formula	symmetry	method	remark	volume per atom [A^3/atom]	experiment
monoclinic Pt3TeSe2S3	Cm, #8	r²SCAN+D3(BJ)	-	20	-
tetragonal ZrTi2Fe2Cu	I4mm, #107	GGA-PBEsol	-	14	-
TiSiO4	Pmmm	LDA+U	-	9	-
hexagonal CeHg3	P63/mmc, #194	MACE-MPA-0 (machine-learned potential)	-	26	-
monoclinic HfZrNb2Se6Te2	Pm, #6	BEEF-vdW	-	26	-
Cu2AgAl3	P4/mmm	r2SCAN meta-GGA	-	14	-
tetragonal Sc4IrBi2	I4/mcm, #140	GGA-PBEsol	-	24	-
monoclinic SnPb5SeTe3S2	Pm, #6	HSE06 hybrid DFT	-	32	-
monoclinic ZnIn5Ga4	C2/m, #12	r²SCAN+D3(BJ)-ATM	-	22	-
Fe12PdPt3	Im-3m	EAM (force field)	-	12	-
triclinic SrAu2Sn2	P-1, #2	SevenNet-0 (machine-learned potential)	-	26	-
orthorhombic BaCa5As6	Amm2, #38	PET-OMat-S (machine-learned potential)	-	29	-
orthorhombic KRb3Ge2I8	Amm2, #38	HSE06 hybrid DFT	-	45	-
tetragonal CaScSb	I4/mmm, #139	GGA-PBEsol	-	27	-
monoclinic Sr4ZnCdO6	C2/m, #12	mBEEF	-	16	-
orthorhombic Sc2Se3	Pnma, #62	GGA-PBEsol	-	20	-
hexagonal ZrPdSi	P-62m, #189	PET-OMat-S (machine-learned potential)	-	17	-
monoclinic Ag2CdSiSSe3	Cm, #8	HSE06 hybrid DFT	-	25	-
Zr2TiVC4	R3m	GGA-PBEsol	-	11	-
monoclinic Ba4Mo2S7O	C2/m, #12	r2SCAN meta-GGA	-	24	-
WN2	Fm-3m	GGA-PBEsol	-	10	WN2 (R-3m): volume = 13.18 Å³/atom (diffraction)
monoclinic Sr3CaS2Cl4	Pm, #6	r²SCAN+D3(BJ)	-	29	-
orthorhombic Ag2Au6Sn	Imm2, #44	HSE12s	-	18	-
LiSnBr3	R3c	PET-OMAD-S (machine-learned potential)	-	28	-
trigonal Co3PdNi2	P3m1, #156	r2SCAN meta-GGA	-	12	-
trigonal ZrNiAuAl	P-3m1, #164	GGA-PBEsol	-	16	-
orthorhombic In2SnTeO8	Cmmm, #65	r²SCAN+D3(BJ)	-	12	-
CaMgYZn	F-43m	SevenNet-l3i5 (machine-learned potential)	-	26	-
Hf3SnS8	R-3m	r2SCAN meta-GGA	doubtful	23	-
rhombohedral LiLuSe2	R-3m, #166	r2SCAN meta-GGA	-	22	-
cubic Rb3ScF6	Fm-3m, #225	DFT-LDA	-	18	-
orthorhombic NiSiSe	Pca21, #29	PET-OMat-S (machine-learned potential)	-	16	-